First-principles data

| compound | space group | case | functional | remark | result | experiment |
|---|---|---|---|---|---|---|
| Sr3Ga3SbSi2O14 | P321 | oxygen vacancy, site 6g at 0.09 0.22 0.77 | DD-RSH-CAM | From another starting structure this defect rearranged the whole cell, so a lower form exists, its energies are upper limits, and its levels may be wrong | E(2+/0) - E_VBM 4.15 eV; E_CBM - E(2+/0) 3.44 eV | - |
| Cd2ZnTe2Se | Cmc21 | samarium replacing cadmium, in the growth that favours it most | r²SCAN+rVV10 with HSE06 band edges | - | formation energy in the +1 charge state with the Fermi level at the valence band maximum 0.22 eV; formation energy in the 0 charge state with the Fermi level at the valence band maximum 1.96 eV; formation energy in the -1 charge state with the Fermi level at the valence band maximum 4.21 eV | - |
| Be2Ge2As3P | C2 | (11-1) facet, BeAs-terminated, with GeAs beneath, from the bulk band edges | DFT-HSE06 | - | EA 4.05 eV | - |
| BaHgSe2 | Pmc21 | lanthanum replacing barium, site 2a at 0 0.1 0, in the growth that favours it most | r²SCAN+rVV10 with HSE06 band edges | further charges may be stable | formation energy with the Fermi level at midgap -0.29 eV | - |
| BaRh2In5 | Immm | (011) facet, terminated by half a plane of Ba, with In beneath | DFT-r2SCAN | - | surface energy σ 0.88 J m⁻² | - |
| AgZnNiF6 | C2/c | (011) facet, F-terminated, with 2 F beneath | r²SCAN+U | - | onset of empty surface states below the bulk CB edge 0.18 eV; half the trace of the surface stress tensor (tensile positive) 1.1 N/m | - |
| Nb3Se5Cl7 | P21/m | (001) facet, Se-terminated, with Nb, 2 Cl, 2 Cl and Cl beneath, from the bulk band edges | DFT-HSE06 | - | VBM depth below vacuum 6.48 eV | - |
| Mg5Se4S | Immm | bromine replacing selenium, site 4j at 0.5 0 0.3, in the growth that favours it most | r²SCAN with HSE06 band edges | - | formation energy with the Fermi level at midgap -0.52 eV | - |
| ZnP2N4 | R-3 | (02-21) facet, P-terminated, with N, P and ZnN3 beneath | DFT-r2SCAN | - | electron work function 6.38 eV | - |
| Lu2WO6 | P2/c | chlorine replacing oxygen, site 4g at 0.35 0.03 0.07, in the growth that favours it most | r²SCAN with HSE06 band edges | - | formation energy in the +1 charge state with the Fermi level at the valence band maximum -1.29 eV; formation energy in the 0 charge state with the Fermi level at the valence band maximum 2.56 eV; formation energy in the -1 charge state with the Fermi level at the valence band maximum 8.03 eV | - |
| MnV2TeO7 | P-1 | - | r²SCAN+U | - | V/N 13.1 Å^3/atom | volume = 13.02 Å³/atom (295 K, diffraction) |
| NbSb2 | C2/m | (001) surface, ending in Sb over Nb | DFT-r2SCAN | - | half the trace of the surface stress tensor (tensile positive) 2.6 N/m | - |
| Cu2CdGeTeS3 | Cm | Mg on Cu's site, in the growth that favours it most | r²SCAN with HSE06 band edges | - | formation energy in the +1 charge state with the Fermi level at the valence band maximum 0.14 eV; formation energy in the 0 charge state with the Fermi level at the valence band maximum 1.33 eV | - |
| CdInPS | R3m | yttrium replacing cadmium, in the growth that favours it most | r²SCAN+rVV10 with HSE06 band edges | - | formation energy with the Fermi level at midgap 1.05 eV | - |
| beta-Ga2O3 | C2/m | Zn on Ga's site next to interstitial H | DFT-HSE06 | shallow levels aren't counted | highest charge state in which the defect is stable 1 e; minimum stable charge 0 e | - |
| monoclinic zirconium dioxide | P21/c | fluorine–magnesium defect pair (F_i–Mg_Zr) | DFT-HSE06 | Mg_Zr–F_i(-1) can rearrange into a lower defect; Mg_Zr–F_i can rearrange into a lower defect | M_tot (q = -1) 0 μ_B | - |